compound	symmetry	method	average volume per atom [Å³ per atom]	measured
Sn2Ge5C	Pm	PET-OMat-S (machine-learned potential)	23.4	-
Ba3Sr3Ir3AlGa2	Cm	PET-OMat-S (machine-learned potential)	34.8	-
intermetallic Ti8Co7Ir	I4/mmm	PET-OMat-S (machine-learned potential)	13.6	-
calcium cadmium germanide CaCdGe	P4/nmm	SG4	23.1	-
intermetallic Au8Zn2Sn	C2/m	SevenNet-l3i5 (machine-learned potential)	18.1	-
SiO2	Ibam	DFT (r2SCAN)	12.9	SiO2 (P3221): volume 13.03 Å³/atom (diffraction)
BaSrMgSi2O7	P21	hybrid DFT (HSE06)	14.6	-
Ag4Ga4Se3S5	P1	DFT-PBEsol	22.2	-